[HSE06] Hg2GaCl (#11): computed band-gap energy (incl. SOC) = 0.00 eV
[r2SCAN] Cr2GaC (#166): mean atoms-in-molecules (AIM) charge on Cr = 1.03 e, mean atoms-in-molecules (AIM) charge on Ga = -0.47 e, mean atoms-in-molecules (AIM) charge on C = -1.59 e
[r2SCAN] Y2Pt2Si3 (Cmcm): volume = 17.9 Å3/atom
[r2SCAN+rVV10] Na4CaGe2Se6 (#5): Ge–Se nearest-neighbor distance = 2.36 Å, Na–Se nearest-neighbor distance = 2.94 Å, Ca–Se nearest-neighbor distance = 2.96 Å
[r2SCAN] SnGeSiO6 (#149): me* (DOS) = 0.29 m_0, conduction-band effective DOS at 300 K = 3.9e+18 per cm³, energy offset of the second conduction band from the first = 4.74 eV, mh* = 3.4 m_0, m*_DOS,h = 12 m_0, valence-band effective DOS at 300 K = 1e+21 per cm³
[r2SCAN] Mg3Ag3Ga2 (P-62m): plasma energy = 5.98 eV, Fermi velocity vF (rms) = 10.2 ×10⁵ m/s, ρλ = 14.8 ×10⁻¹⁶ Ω m², ωp,min = 5.11 eV, ωp,max = 7.43 eV, ρλ product along the best axis = 10.5 ×10⁻¹⁶ Ω m²
[r2SCAN+U] Na3Fe2(PO4)3 (C2/c): volume = 11.9 Å3/atom; vs expt.: volume = 11.75 Å³/atom (diffraction)
[r2SCAN] LiGdPtSn (F-43m): Gd 5d orbital occupancy per atom = 2.5, gadolinium 5d band centre (filled states only, valence band top at zero) = -2.44 eV, Gd 4f orbital occupancy per atom = 7.0, gadolinium 4f band centre (filled states only, valence band top at zero) = -5.05 eV, Pt 5d orbital occupancy per atom = 9.0, platinum 5d band centre (filled states only, valence band top at zero) = -3.41 eV
[r2SCAN] CaLaNi4In2 (#25): bulk modulus K = 77 GPa
[r2SCAN] Ba2Pt8As (#38): formation energy = -0.68 eV atom⁻¹
[r2SCAN] ordered Ba0.5Sr1.5Si (#26): VB1–VB2 splitting = 0.16 eV
[r2SCAN+U+rVV10] Cu2CoCl5 (#8): electronic density of states at the Fermi level N(EF) = 0.032 per eV per atom
[r2SCAN] FrIrF6 (#12): mean atoms-in-molecules (AIM) charge on Fr = 0.98 e, mean atoms-in-molecules (AIM) charge on Ir = 2.50 e, mean atoms-in-molecules (AIM) charge on F = -0.58 e
[r2SCAN] Ag14AuIn (#38): ρλ figure of merit along the worst transport axis = 12.1 ×10⁻¹⁶ Ω m²
[r2SCAN+rVV10] K3NdTm2S6 (C2/m): avg. Bader vol. (K) = 20.7 Å3, avg. Bader vol. (Nd) = 18.9 Å3, avg. Bader vol. (Tm) = 14.6 Å3, avg. Bader vol. (S) = 32.8 Å3
[r2SCAN] Na2Y2SnS6 (#12): mean atoms-in-molecules (AIM) charge on Na = 0.87 e, mean atoms-in-molecules (AIM) charge on Y = 2.04 e, mean atoms-in-molecules (AIM) charge on Sn = 1.71 e, mean atoms-in-molecules (AIM) charge on S = -1.26 e
[r2SCAN] Ta2CuAu (#25): Ta 5d orbital occupancy per atom = 4.1, Ta 5d-band center vs. EF (occupied states) = -2.47 eV, Cu 3d orbital occupancy per atom = 9.7, Cu 3d-band center vs. EF (occupied states) = -3.41 eV, Au 5d orbital occupancy per atom = 9.5, Au 5d-band center vs. EF (occupied states) = -5.69 eV
[r2SCAN] La2Rh3PdSi4 (#115): mean atoms-in-molecules (AIM) charge on La = 1.58 e, mean atoms-in-molecules (AIM) charge on Rh = -1.18 e, mean atoms-in-molecules (AIM) charge on Pd = -0.76 e, mean atoms-in-molecules (AIM) charge on Si = 0.28 e
[r2SCAN] omega-Ti: 3d-projected local density of states at the Fermi level per eV per titanium atom = 0.64
[r2SCAN shifted to the HSE06 gap] Na3CrNp2S6 (#12): computed absorption edge offset above Eg = 0.27 eV, absorption threshold for vertical transitions at α = 10 μm⁻¹ = 1.26 eV, α at 589 nm (direct transitions only) = 9.4 per μm, ideal solar cell efficiency for a 0.5 μm thick absorber with direct absorption only = 23.7 %
[r2SCAN] Y5Ru4Ga (#123): volume = 20.2 Å3/atom
[r2SCAN] Ca8Pt2Ge (#8): 3d-projected local density of states at the Fermi level per eV per calcium atom = 0.37, 5d-projected local density of states at the Fermi level per eV per platinum atom = 0.058, 4s-projected local density of states at the Fermi level per eV per germanium atom = 0.025, 4p-projected local density of states at the Fermi level per eV per germanium atom = 0.42
[r2SCAN] NaBa3Ir2O9 (#194): computed minimum vertical gap between the valence and conduction bands = 0.44 eV, computed band-gap energy (incl. SOC) = 0.20 eV
[r2SCAN] La2AgZn (#25): mean atoms-in-molecules (AIM) charge on La = 1.16 e, mean atoms-in-molecules (AIM) charge on Ag = -1.27 e, mean atoms-in-molecules (AIM) charge on Zn = -1.06 e
[r2SCAN] TaCr2B6 (#191): Re εr at 633 nm wavelength = -4.8, ε2 at 633 nm = 17
[HSE06] BaLaFeO4 (#107): computed band gap = 3.49 eV
[r2SCAN+rVV10 shifted to the HSE06 gap] C7H11NO5 (#2): long-wavelength refractive index = 1.70, optical permittivity ε_opt = 2.89, n(589 nm) = 1.74, long-wavelength Δn = 0.283, birefringence at 589 nm = 0.317, Abbe number = 21
[r2SCAN] LaNiCu2 (#160): electronic density of states at the Fermi level N(EF) = 0.50 per eV per atom
[r2SCAN] Mg4Pd5Pt4 (I4/m): absorption cross section per particle volume (C_abs/V) for a small sphere immersed in water, 400 to 700 nm = 17 μm²/μm³, absorption cross section per particle volume (C_abs/V) for a small sphere immersed in water, 700 to 1350 nm = 4.2 μm²/μm³
[r2SCAN] Sc3Zr3RuTe2 (#189): spectral position of the reflectivity minimum = 480 nm, reflectance at the dip = 41 %
[r2SCAN] Ta5Nb6Rh (#65): optical reflectivity R at 450 nm = 56 %, optical reflectivity R at 550 nm = 61 %, optical reflectivity R at 633 nm = 64 %, optical reflectivity R at 650 nm = 65 %
[r2SCAN shifted to the HSE06 gap] KScMo2O8 (P-3m1): absorption threshold for vertical transitions at α = 1 μm⁻¹ = 5.35 eV, computed absorption edge offset above Eg = 0.16 eV, absorption threshold for vertical transitions at α = 10 μm⁻¹ = 5.50 eV, α at 589 nm (direct transitions only) = 0.00 per μm, ideal solar cell efficiency for a 0.5 μm thick absorber with direct absorption only = 0.0 %